Simulation summary

crystal & symmetry & system & experimental value & method & remark & result \\
\hline
Zr$_2$GeSbTe$_2$ & P-4m2 & - & - & r2SCAN+D3(BJ) & - & average DOS within approximately ±0.2 eV of the Fermi level 0.319 states/eV per atom \\
Ni$_2$GeSi & P2$_1$/m & (001) biaxial strain, ε = +2% & - & WC & - & average DOS within approximately ±0.2 eV of the Fermi level 0.267 states/eV per atom; strain energy 8.319 meV atom⁻¹; average in-plane stress (tensile positive) 5.054 GPa \\
Ti$_2$CoNiSi$_4$ & Pm & - & - & r²SCAN & - & average DOS within approximately ±0.2 eV of the Fermi level 0.392 states/eV per atom \\
Ta4NbW5 & P4/mmm & - & - & mBEEF & - & average DOS within approximately ±0.2 eV of the Fermi level 0.631 states/eV per atom \\
V$_5$Cu & P4/mmm & - & - & HSE06 & - & average DOS within approximately ±0.2 eV of the Fermi level 0.940 states/eV per atom \\
SrLa$_3$Mg$_4$ & P4/mmm & - & - & PBEsol+SOC & - & average DOS within approximately ±0.2 eV of the Fermi level 1.028 states/eV per atom \\
CdZr$_3$N & Cmcm & - & - & HSE06 & - & average DOS within approximately ±0.2 eV of the Fermi level 0.440 states/eV per atom \\
B1 scandium antimonide & - & - & - & LDA & - & average DOS within approximately ±0.2 eV of the Fermi level 0.185 states/eV per atom; Fermi-surface average of v$_F$ 6.872 10⁵ m/s \\
BiVSe4 & C2/m & - & - & LDA & - & average DOS within approximately ±0.2 eV of the Fermi level 0.624 states/eV per atom; spin polarization around the Fermi energy 45.20 %; largest atomic spin magnetic moment 0.643 μB \\
Y$_2$Ni$_2$Zn & Immm & - & - & HSE06 & - & average DOS within approximately ±0.2 eV of the Fermi level 0.493 states/eV per atom \\
δ′-NbN & P63/mmc & +3.38% shear strain between [0001] and [1-100] & - & LDA & - & average DOS within approximately ±0.2 eV of the Fermi level 0.215 states/eV per atom; Fermi-surface average of v$_F$ 4.430 10⁵ m/s \\
Y$_4$SiGeSe$_2$ & Cmmm & lattice fixed to that of Y$_4$SiGeTe$_2$ & - & MGGAC & - & average DOS within approximately ±0.2 eV of the Fermi level 0.173 states/eV per atom \\
Ca$_5$Au$_4$Tl & P4/mmm & - & - & WC & - & average DOS within approximately ±0.2 eV of the Fermi level 0.654 states/eV per atom \\
rock-salt indium monotelluride & - & - & - & HSE03 & - & average DOS within approximately ±0.2 eV of the Fermi level 0.457 states/eV per atom; Fermi-surface average of v$_F$ 10.07 10⁵ m/s \\
RuPdAs & F-43m & lattice fixed to that of RuPdP & - & r²SCAN & - & average DOS within approximately ±0.2 eV of the Fermi level 0.362 states/eV per atom; Fermi-surface average of v$_F$ 7.710 10⁵ m/s \\
Nb$_5$Ir & Cmmm & at 4 GPa & - & MS2 & - & average DOS within approximately ±0.2 eV of the Fermi level 0.573 states/eV per atom \\
InBPAs & R3m & - & - & r²SCAN & - & average DOS within approximately ±0.2 eV of the Fermi level 0.244 states/eV per atom; Fermi-surface average of v$_F$ 7.509 10⁵ m/s \\
Hf$_2$Pt$_6$C & Fm-3m & - & - & vdW-DF-cx & - & average DOS within approximately ±0.2 eV of the Fermi level 0.683 states/eV per atom \\
TiTaFeCo & F-43m & (001) plane strained biaxially by -3%, remaining dimensions unchanged & - & mBEEF & - & average DOS within approximately ±0.2 eV of the Fermi level 0.625 states/eV per atom; Fermi-surface average of v$_F$ 3.687 10⁵ m/s; spin polarization around the Fermi energy 54.94 %; largest atomic spin magnetic moment 1.322 μB; strain energy 38.62 meV atom⁻¹; average in-plane stress (tensile positive) -15.07 GPa \\
NiTaNb$_2$W$_4$ & C2/m & (001) plane strained biaxially by -3%, remaining dimensions unchanged & - & vdW-DF3-opt2 & - & average DOS within approximately ±0.2 eV of the Fermi level 0.751 states/eV per atom \\
Pd5In & Cmmm & - & - & HSE06 & - & average DOS within approximately ±0.2 eV of the Fermi level 0.486 states/eV per atom \\
Mg$_2$Au$_2$Ga & Fdd2 & - & - & BEEF-vdW & - & average DOS within approximately ±0.2 eV of the Fermi level 0.345 states/eV per atom; ΔE relative to Immm 7.73 meV atom⁻¹ \\
Ti$_2$Co & I4/mcm & - & - & r²SCAN & - & average DOS within approximately ±0.2 eV of the Fermi level 1.121 states/eV per atom \\
In$_2$HgTe$_2$ & P2$_1$/m & - & - & r²SCAN & doubtful: this method may have relaxed the cell to another structure than the given one & average DOS within approximately ±0.2 eV of the Fermi level 0.353 states/eV per atom \\
CoAu$_7$ & I4/mmm & - & - & LDA & not the ground state & average DOS within approximately ±0.2 eV of the Fermi level 0.892 states/eV per atom; spin polarization around the Fermi energy -65.36 %; largest atomic spin magnetic moment 1.617 μB \\
beta-molybdenum digermanide & - & uniaxial strain ε = +1.5% along [100] & - & TASK & - & average DOS within approximately ±0.2 eV of the Fermi level 0.120 states/eV per atom \\
CoAlSn & I4mm & - & - & LDA & - & average DOS within approximately ±0.2 eV of the Fermi level 0.467 states/eV per atom; Fermi-surface average of v$_F$ 5.044 10⁵ m/s \\
CePd2In intermetallic & Fm-3m, cubic & - & CePd2In (P63/mmc): ordered moment = 0.11 μB (for Ce, In NMR and NQR in the antiferromagnetic state) & AM05 & - & average DOS within approximately ±0.2 eV of the Fermi level 1.767 states/eV per atom; Fermi-surface average of v$_F$ 2.085 10⁵ m/s; spin polarization around the Fermi energy 39.81 %; largest atomic spin magnetic moment 0.401 μB \\
In$_5$N$_2$P$_2$Sb & I-4m2 & - & - & HSE06 & - & average DOS within approximately ±0.2 eV of the Fermi level 0.141 states/eV per atom \\
TlGaSTe & P3m1 & - & - & vdW-DF3-opt1 & - & average DOS within approximately ±0.2 eV of the Fermi level 0.141 states/eV per atom \\
MoPt$_3$ & Pm-3m & (001) biaxial strain, ε = -1.5% & - & HSE06 & - & average DOS within approximately ±0.2 eV of the Fermi level 0.519 states/eV per atom; spin polarization around the Fermi energy 73.15 %; largest atomic spin magnetic moment 1.870 μB \\
Ag$_5$Cd$_2$ & P-1 & lattice fixed to that of Ag$_5$Zn$_2$ & - & vdW-DF-cx & - & average DOS within approximately ±0.2 eV of the Fermi level 0.269 states/eV per atom \\